At the PET-OMat-S (machine-learned potential) level, AsNbO4 in Cmmm, orthorhombic shows a frequency of the lowest Γ-point optical mode (negative values denote imaginary frequencies) of -240.6 cm^-1.
Measurements on SnCs2Cl6 (vacancy-ordered double perovskite, Fm-3m) at ambient pressure find a band gap of 3.9 eV. According to GLLB-SC, SnCs2Cl6 in Fm-3m, cubic (P = 1 GPa) has a calculated band gap of 4.80 eV.
At the PBE+D3(BJ) level, ordered Hf0.2Ti0.8Se2 in P-3m1, trigonal ((0001) biaxial strain, ε = -1.5%) shows a lattice strain perpendicular to the (0001) planes of 0.692 %.
At the PBEsol level, Sn2NiCu2Ag3 in Pmm2, orthorhombic ((001) biaxial strain, ε = -1.5%) shows a V/N of 15.7 Å³ per atom.
According to EAM (force field), NiPtCo2Fe2 in Amm2, orthorhombic ((001) in-plane biaxial strain of +2%, no out-of-plane cell relaxation) has a total energy per atom referenced to zero strain of 11.48 meV/atom and a direction-averaged in-plane stress σip (positive for tension) of 7.582 GPa.
As measured, unstrained TiSrO3 (Pm-3m) has a volume of 11.91 Å³/atom (diffraction). According to r²SCAN+D3(BJ), TiSrO3 in P6_3/mmc, hexagonal ((0001) biaxial strain, ε = +2.4%) has a V/N of 12.6 Å³ per atom.
Experiment gives TiLaO3 (Pm-3m) a volume of 12.05 Å³/atom (diffraction). At the r²SCAN level, TiLaO3 in P3m1, trigonal shows a V/N of 13.3 Å³ per atom.
According to PBE0@PBE, CdZn2SeTe2 in Cm (+1.2% biaxial strain in the (010) plane) has a calculated band gap of 2.03 eV.
According to PBE+D3(BJ), WSeTe in P-6m2 (-0.75% biaxial strain in the (0001) plane) has a frequency of the lowest Γ-point optical mode (negative values denote imaginary frequencies) of 27.73 cm^-1.
According to PET-OMat-S (machine-learned potential), Pt3Ni3Pb2 in P-4m2 has a frequency of the lowest Γ-point optical mode (negative values denote imaginary frequencies) of 53.49 cm^-1.
At the GFN1-xTB (tight binding) level, ordered Sn0.3Ge0.7 in R3m, rhombohedral shows a VRH shear modulus G of 19.80 GPa, a Young's modulus (Voigt–Reuss–Hill average) of 53.59 GPa, a C11 of 85.38 GPa, a C12 of 51.67 GPa, a C13 of 42.16 GPa and a C33 of 104.7 GPa.
At the HSE06@PBE level, ordered Si0.75Ge0.25O2 in Cmmm, orthorhombic shows a calculated min. direct gap of 5.553 eV.
According to MACE-MPA-0 (machine-learned potential), RuSi2 in Fm-3m, cubic (at the lattice parameters of NiSi2) (remark: without LO-TO splitting) has a highest optical phonon frequency at Γ of 378 cm^-1.
At the r²SCAN level, V2AuAgO4 in Ama2, orthorhombic shows a net magnetization of 0.00 Bohr magnetons per atom.
According to LDA, InGa3O6 in R3 has a V/N of 10.1 Å³ per atom.
According to PET-OMat-S (machine-learned potential), MnTaC in I-4m2, tetragonal (remark: not the ground state) has a V/N of 12.4 Å³ per atom.
According to HSE06@PBE, NaLiGe2 in C2/c has a calculated band gap of 0.55 eV.
Experimentally, AlGaO3 (alloy, R-3c) has a band gap of 6.45 eV (film, XPS energy-loss onset). According to HSE06@PBE, AlGaO3 in R32 has a calculated min. direct gap of 5.968 eV.
According to EAM (force field), Al10CoMo in R-3, rhombohedral (remark: doubtful: it relaxed to a cell whose proportions differ from the given one's by over 8%) has a compression modulus of 77 GPa.
According to PBE, BiAuSr in P6_3/mmc, hexagonal ((10-10) biaxial strain, ε = -1%) (remark: without LO-TO splitting) has a highest optical phonon frequency at Γ of 121 cm^-1.
At the LDA level, Hf4SO7 in P1, triclinic (-1% [010] uniaxial strain) shows a V/N of 11.5 Å³ per atom.
According to rVV10, CdSnSSe in P4/mmm, tetragonal has an E_f of -0.51 eV/atom.
At the r²SCAN+rVV10 level, ordered AlP0.25As0.75 in Pc, monoclinic shows a V/N of 22.1 Å³ per atom.
At the rVV10 level, TaBiPb2O6 in Pmm2, orthorhombic shows a frequency of the lowest Γ-point optical mode (negative values denote imaginary frequencies) of -127.6 cm^-1.
According to PBE, Zr3N2 in R3m, rhombohedral has a cell parameter a of 3.243 Å, a c-axis lattice parameter of 24.10 Å, a theoretical density of 6.847 g/cm^3 and a mean NN distance of 2.271 Å.
At the HSEsol level, a 2D sheet of InS shows a conduction band minimum below the vacuum level of 4.15 eV.
According to RPBE, HfNb5N6 in C2/m has a density of states within about 0.4 eV of the Fermi energy of 0.360 states/eV per atom.
At the r²SCAN level, SrHfO3 in P4mm (remark: doubtful) shows an average electron effective mass of 0.48 m₀.
At the PBEsol level, TiHf2O6 in I4/mmm, tetragonal (P = 4 GPa) shows a relative change in volume ΔV/V0 of -1.456 %.
According to MACE-MPA-0 (machine-learned potential), NbScPb2O6 in Amm2, orthorhombic (remark: without LO-TO splitting) has a highest optical phonon frequency at Γ of 696 cm^-1.
According to MACE-MPA-0 (machine-learned potential), WSeO6 in P4/mmm, tetragonal (remark: without LO-TO splitting) has a highest optical phonon frequency at Γ of 711 cm^-1.
At the LAK level, GeBiSbSe4 in I-4m2, tetragonal shows a calculated min. direct gap of 0.443 eV.